Computed values

| Crystal | Space group | System | experiment | Method | Remark | Result |
|---|---|---|---|---|---|---|
| InGa2As3 | Imm2, #44 | - | - | DFT (r2SCAN) | - | lowest zone-centre optic mode frequency (negative when imaginary) 63.38 cm^-1 |
| SrSnCSe | R3m, #160 | pressure: 2 GPa | - | DFT (r2SCAN) | - | lattice parameter a 4.112 Å; c 22.45 Å; mass per unit volume 4.504 g/cc; nearest-neighbor distance averaged over all atoms 2.318 Å; mean bond length between the Sr site and its 3 nearest neighbours 2.537 Å |
| YGaAlN3 | Cm, #8 | - | - | DFT (PBE) | - | E_f -1.10 eV per atom |
| Sn2ZrTiO4S2 | I4mm, #107 | - | - | hybrid DFT (HSE06) | - | computed bandgap energy 1.16 eV |
| Se3Br | - | two-dimensional crystal | - | DFT (PBEsol) | - | electron work function 5.27 eV |
| CsNbWO6 | Imma, #74 | biaxially strained by +4.5% in the (100) plane | unstrained CsNbWO6 (alloy, Fd-3m): band gap 3.5 eV (diffuse reflectance) | r2SCANh | - | computed bandgap energy 3.65 eV |
| Ga4TeSe2S | P3m1 | - | - | PBE+D3(BJ) | - | conduction-band effective mass 0.12 mₑ |
| CuSbS2 | Pnma, #62 | - | volume 20.70 Å³/atom (diffraction) | DFT (PBEsol) | - | average volume per atom 20.0 Å³/atom |
| Sc2GaAlO6 | R3, #146 | pressure: 5 GPa | - | DFT (PBEsol) | doubtful | hole effective mass (harmonic mean over directions) 1.091 mₑ |
| GaN | - | - | volume 11.52 Å³/atom (diffraction) | DFT (PBE) | - | average volume per atom 12.2 Å³/atom |
| AuGaTe2 | I4/mcm, #140 | - | - | PET-MAD-S 1.6 (machine-learned potential) | - | E_f 0.10 eV per atom |
| Mg2Zn3S3Se2 | R3m, #160 | - | - | DFT (LDA) | - | average volume per atom 21.4 Å³/atom |
| CaMnNiP2 | I-4m2, #119 | - | - | SevenNet-0 (machine-learned potential) | doubtful: it relaxed to a cell whose proportions differ from the given one's by over 8% | Voigt–Reuss–Hill shear modulus 62.13 GPa; isotropic Young's modulus in the Voigt–Reuss–Hill (VRH) scheme 160.0 GPa; elastic tensor component C11 212.9 GPa; elastic tensor component C12 94.30 GPa; elastic tensor component C13 85.74 GPa; elastic tensor component C33 178.9 GPa |
| LaTiAl2O6 | Imm2, #44 | fixed LaYAl2O6 cell | - | DFT (PBEsol) | - | computed bandgap energy 0.00 eV |
| HfZr3N4 | C2/m, #12 | - | - | LDA (VWN) | - | density of states N(E) averaged over approximately E_F ± 0.2 eV 0.313 states/eV per atom |
| InBNSb | P3m1, #156 | biaxially strained by +1.2% in the (0001) plane | - | DFT (r2SCAN) | - | lattice parameter a 3.664 Å; c 6.108 Å; mass per unit volume 6.113 g/cc; nearest-neighbor distance averaged over all atoms 1.910 Å; shortest Sb–X distance (X in the first shell) 2.329 Å; maximum first-shell Sb–neighbour separation r_max 2.329 Å |